Sc3Ru2Al (P4/mmm, No. 123) / HISS / volume 17.3 Å³/atom
Cu2InBTe2Se2 (P1, No. 1) / DFT (PBEsol) / volume 22.5 Å³/atom
rock salt AgCl (Fm-3m, No. 225) / DFT (PBEsol) / volume 20.2 Å³/atom [measured: volume = 21.33 Å³/atom (diffraction)]
Lu3C2 (P-3m1, No. 164) / MACE-MPA-0 (machine-learned potential) / volume 19.2 Å³/atom
Ta2W2Re (I4mm, No. 107) / PET-OMAD-S (machine-learned potential) / volume 16.2 Å³/atom
tetragonal MoGe2, uniaxial strain ε = -0.8% along [001] / DFT (PBEsol) / volume 14.8 Å³/atom [measured: unstrained MoGe2 (Pnma): volume = 15.65 Å³/atom (diffraction)]
NiSe6Br2 (P-1, No. 2) / rVV10 / volume 26.5 Å³/atom
Ba2BeN2 (I4/mmm) / DFT (PBEsol) / volume 19.8 Å³/atom